DFT results

According to MACE-MPA-0 (machine-learned potential), Na5CuAs2 (R-3m) has a mean atomic volume of 22.8 Å3/atom. At the GFN1-xTB (tight binding) level, monoclinic Bi3SbSe2Te4 (Pm) (-1% biaxial strain in the (010) plane) shows a mean atomic volume of 28.4 Å3/atom. According to DFT (PBEsol), hexagonal GdH3 (gadolinium trihydride) (P63/mmc) (-1% biaxial strain in the (0001) plane) has a mean atomic volume of 9.5 Å3/atom. Experimentally, unstrained GdH3 (P-3c1) has a volume of 10.13 Å³/atom (diffraction). At the MS-PBEl level, tetragonal Cs2ScI5 (P4/mmm) (+1.5% uniaxial strain along [001]) shows a mean atomic volume of 56.8 Å3/atom.